DFT results

At the HSE06 level, NaAcPb2S4 (I-4m2) shows a volume of 27 Å³/atom.
At the HSE03 level, Sc3GaO (Pmmm) shows a volume of 17 Å³/atom.
According to rVV10, Hf3PtSe8 (C2/m) has a volume of 25 Å³/atom.
At the PBEsol level, Zr2Ti2CN3 (R3m) shows a volume of 11 Å³/atom.
At the rev-vdW-DF2 level, FeTaTe3 (P2_1/m) shows a volume of 25 Å³/atom. Experiment gives FeTaTe3 (P21) a volume of 25.28 Å³/atom (diffraction).
According to PET-MAD-S 1.6 (machine-learned potential), Al3Ga2NP4 (Imm2) has a volume of 18 Å³/atom.
At the MACE-MPA-0 (machine-learned potential) level, CoPdNi3 (R3m) shows a volume of 12 Å³/atom.
According to r2SCAN, UPt (R-3m) (remark: doubtful) has a volume of 19 Å³/atom. Experiment gives UPt (Cmcm) a volume of 21.93 Å³/atom (diffraction).